Computed values

crystal & space group & system & experimental value & functional & remark & result \\
\hline
Mo$_{2}$W(0 0 1) surface & No. 69 & 6.7 Å slab & - & PBEsol & - & mean distance to the nearest neighbour 2.656 Å; distance between the film's outermost nuclei 4.287 Å; shortest distance between two atoms 2.656 Å \\
Sn$_{3}$HfSi$_{2}$Ge$_{2}$O$_{16}$ & No. 25 & - & - & mBJ & - & hole mass (harmonic mean over directions) 1.870 m_e \\
FeAl & Pm-3m & (110) surface, 10.1 Å film & - & LDA (VWN) & - & density of states within about 0.2 eV of the Fermi level 1.034 states/eV per atom; spin polarisation near the Fermi level -55.42 %; largest spin moment on one atom 1.730 μB \\
bronze-phase TiO$_{2}$(1 0 0) surface & - & 11.8 Å slab & TiO2 (phase not stated): ionisation energy 7.3 eV & PBE & - & ionization potential 7.50 eV \\
Nb$_{2}$PbBaO$_{6}$ & No. 123 & - & - & PBEsol & - & density of states within about 0.4 eV of the Fermi level 0.301 states/eV per atom \\
Ti3TaNi2Al6 & P2/m & (100) surface, 20.2 Å film & - & PBE & - & density of states within about 0.2 eV of the Fermi level 0.715 states/eV per atom \\
Sn$_{4}$MgGeO$_{6}$ & No. 25 & F at the O position (next to 2 Mg), 1-in-12 replacement & - & optB88-vdW & - & calculated gap between filled and empty levels 0.000 eV \\
AlCu & R-3m & Cd substituting for Al, 1 in 16 & - & PBEsol & - & substitution energy 0.78 eV \\
Si & Ia-3 & (001) surface, 6.7 Å film, hydrogen-capped & - & HSE06 & - & ionization potential 4.73 eV \\
NbK$_{6}$SbSe$_{8}$ & No. 146 & - & - & PBE0@PBE & - & calculated band gap 3.11 eV \\
SnSi3O8 & Immm & Ga substituting for Si (6-fold site), 1 in 12 & - & PBE & - & calculated widest gap near the Fermi level 3.118 eV; calculated gap between filled and empty levels 0.000 eV \\
ferroelectric orthorhombic ZrO$_{2}$(1 0 0) surface & - & 10.6 Å slab & ZrO2 (phase not stated): electron affinity 2.4 eV & AM05 & - & electron affinity 3.12 eV \\
Sn$_{2}$K$_{2}$CTe(11$\bar{2}$0) surface & No. 156 & 5.7 Å slab & - & optB86b-vdW & doubtful: it includes the strain energy of another functional's geometry & surface energy 0.17 J/m² \\
Al$_{2}$NP & No. 166 & C at the N position, 1-in-7 replacement & - & LAK & doubtful & density of states within about 0.4 eV of the Fermi level 0.142 states/eV per atom \\
RuMoN$_{2}$ & No. 194 & - & - & PET-OMAD-S (machine-learned potential) & - & bulk modulus 321 GPa \\
L12 Pt$_{3}$Mn & No. 221 & Au at the Mn position, 1-in-8 replacement & - & PBE & - & density of states within about 0.4 eV of the Fermi level 0.878 states/eV per atom; spin polarisation near the Fermi level 23.48 %; net spin moment of the cell 29.41 μB; largest spin moment on one atom 3.798 μB \\
Hf$_{2}$N$_{2}$IBr & - & S at the Br position in a sheet, 1-in-4 replacement & - & PBE & - & lattice constant a 3.641 Å; height between the outermost atoms 6.924 Å; mean distance from the doped site to its 6 nearest neighbours 2.813 Å; change in area per atom -1.463 % \\
Ge$_{3}$Si & No. 166 & neutral native Ge interstitial, 32-atom simulation cell & - & r2SCAN & - & calculated gap between filled and empty levels 0.000 eV \\
Al$_{2}$In$_{2}$SSe$_{3}$ & No. 156 & - & - & r2SCAN+D3(BJ) & - & volume 26.1 Å³ per atom \\
AuAg$_{3}$Mg$_{4}$ & No. 229 & neutral Mg-on-Au antisite, 64-atom supercell, elemental reference states & - & r2SCAN & - & defect formation energy 1.12 eV \\
In$_{5}$P$_{3}$Sb$_{2}$(1 0 0) surface & No. 44 & 8.6 Å slab & - & PBEsol & - & surface energy 0.53 J/m² \\
Ni$_{3}$CoB$_{2}$(1 1 0) surface & No. 42 & 3.6 Å slab & - & PBEsol & - & net moment 0.26 μB per atom \\
Sc2Ge2Te5 & P-3m1 & neutral Sc vacancy, 36-atom cell & - & rev-vdW-DF2 & - & mean outward shift of the defect site's first shell of neighbours 0.117 Å; largest shift of a host atom 0.411 Å \\
ordered Rb0.5K0.5Ba3 & P-6m2 & - & - & r2SCAN & - & density of states within about 0.4 eV of the Fermi level 1.532 states/eV per atom \\
WHfN$_{2}$ & No. 187 & O at the N position, 1-in-18 replacement & - & WC & doubtful: it includes the strain energy of another functional's geometry & substitution energy -0.12 eV \\
YTeCl(11$\bar{2}$0) surface & No. 186 & 6.4 Å slab & - & HSE06@PBE & - & electron affinity 2.83 eV \\
CuPt-ordered InGaP2 & R3m & (11-20) surface, 4.1 Å film & - & MACE-MPA-0 (machine-learned potential) & - & surface energy 0.51 J/m² \\
BiRuY & No. 216 & - & - & PBE & - & lattice constant a 6.667 Å \\
Ge$_{2}$As$_{2}$O & No. 36 & - & - & PBE+D3 & - & hole mass (harmonic mean over directions) 0.331 m_e \\
W$_{2}$SSe$_{3}$ & No. 31 & neutral W monovacancy (next to 3 S and 3 Se), 24-atom simulation cell & - & HSE06 & - & calculated widest gap near the Fermi level 0.314 eV; calculated gap between filled and empty levels 0.314 eV \\
AlInSc$_{2}$O$_{6}$ & No. 146 & neutral Al monovacancy, 40-atom simulation cell & - & LDA & - & net spin moment of the cell 3 μB; largest spin moment on one atom 0.453 μB \\
SnSb & No. 53 & - & SnSb (alloy, R-3m): band gap 0 eV (metallic, no gap) & PBE & - & calculated band gap 0.00 eV \\